Computed values

hybrid DFT (HSE06) run on rosiaite-type NiSb2O6 in P-31m, at 6 GPa finished: calculated energy gap = 3.52 eV; vs measured: NiSb2O6 (tetragonal trirutile, P42/mnm): band gap = 3.2 eV (powder, nanostructure, UV-vis absorption)
hybrid DFT (HSE06) run on URh2Ge2 in Fmmm finished: calculated energy gap = 0.00 eV; vs measured: URh2Ge2 (phase not stated): band gap = 0 eV (a metal, no gap)
hybrid DFT (HSE06) run on NiCo2HfSi5 in P3m1, trigonal, uniaxial strain ε = +1.6% along [0001] finished: calculated energy gap = 0.00 eV
DD-RSH-CAM run on C6N4 in P2_1/c, monoclinic, (010)-plane biaxial strain: +1.6% finished: calculated energy gap = 4.59 eV
hybrid DFT (HSE06) run on AuScSrSe3 in P2_1/m, monoclinic finished: calculated energy gap = 0.58 eV
HSE06+D3(BJ) run on C11H12FIN4O3 in P1, triclinic, at 2 gigapascals finished: calculated energy gap = 3.73 eV
PBEsol+DMFT run on MoHfSnS6 in P3m1, trigonal, at 4 gigapascals finished: calculated energy gap = 0.00 eV
HSE06+D3 run on C5H5FBrN in P2_1/m, monoclinic, at 3 gigapascals finished: calculated energy gap = 3.48 eV
PBEsol+D3(BJ) run on monoclinic NaSbS2, input structure in space group C2/c finished: calculated energy gap = 0.83 eV; vs measured: band gap = 1.73 eV (monoclinic, powder, 300 K, UV-Vis diffuse reflectance)
DFT (PBEsol) run on Sn2HfLa2 in Immm, orthorhombic finished: calculated energy gap = 0.00 eV
DFT (r2SCAN) run on PbRhHf in Pnma, orthorhombic, with the lattice vectors of HfRhGe finished: calculated energy gap = 0.00 eV
DFT (LDA) run on A15 InNb3, (001)-plane biaxial strain: +2% finished: calculated energy gap = 0.00 eV; vs measured: unstrained InNb3 (Pm-3n): band gap = 0 eV (a metal, no gap)
DFT (LDA) run on Al2Ni3Co in Pmmm, orthorhombic, parallel spins finished: calculated energy gap = 0.00 eV
DFT (LDA) run on GeS2 in P3_121, trigonal finished: calculated energy gap = 1.73 eV; vs measured: GeS2 (phase not stated): band gap = 3.4 eV
DD-r2SCANH run on C4H6N4O3S2 in P-1, triclinic, at 6 gigapascals finished: calculated energy gap = 5.37 eV
SOGGA run on C6H11I3N2O in P2_1/c, monoclinic, at 2 gigapascals finished: calculated energy gap = 2.00 eV
DFT (PBEsol) run on cubic PbCsBr3 finished: calculated energy gap = 1.45 eV
PBEsol+DMFT run on AgMn2Hf3 in P4/mmm, tetragonal, at 15 gigapascals finished: calculated energy gap = 0.00 eV
r2SCAN+rVV10 run on ZrW2S5Te in Cm, monoclinic finished: calculated energy gap = 0.37 eV
hybrid DFT (HSE06) run on AlIn4P3Sb2 in Imm2, orthorhombic finished: calculated energy gap = 0.76 eV
optPBE-vdW run on Cd2Pb3Se5 in R-3m, rhombohedral finished: calculated energy gap = 0.39 eV
DFT (r2SCAN) run on MgPbSe2 in Pmc2_1, orthorhombic, with the lattice vectors of PbCdSe2 finished: calculated energy gap = 2.10 eV
hybrid DFT (HSE06) run on Tl2BeGeTe4 in I-42m, tetragonal, I-42m chemical order, 33% hetero-pairs finished: calculated energy gap = 0.00 eV
HSEsol run on HgBr in I4/mmm, tetragonal, with the lattice vectors of HgCl finished: calculated energy gap = 2.58 eV
hybrid DFT (HSE06) run on PuNa2Cl6 in C2/m, monoclinic finished: calculated energy gap = 2.77 eV
r2SCANh+SOC run on antiperovskite SnBa3O, (001)-plane biaxial strain: +3% finished: calculated energy gap = 0.33 eV
hybrid DFT (HSE06) run on La2BiTe in Cmme, +0.75% biaxial strain in the (001) plane finished: calculated energy gap = 0.00 eV
LAK run on Sn2Ca4S3O5 in Pm, monoclinic, (001)-plane biaxial strain: +0.5% finished: calculated energy gap = 1.50 eV
optB88-vdW run on Al2Ga2N3P in Cm, monoclinic, uniaxially strained by +2% along [001], zero transverse strain finished: calculated energy gap = 0.00 eV
r2SCAN+D3(BJ) run on CuSbS in Pmn21, on the lattice of CuSbSe finished: calculated energy gap = 0.00 eV
DFT (LDA) run on orthorhombic tridymite (SiO2) in C222_1, orthorhombic, uniaxial strain ε = -1% along [100] finished: calculated energy gap = 5.44 eV; vs measured: unstrained SiO2 (quartz, P3121): band gap = 9.0 eV (approximate)
TM run on MnCr2SiSe6 in R3 (remark: doubtful: the gap is so narrow that the bands may be crossed or inverted) finished: calculated energy gap = 0.10 eV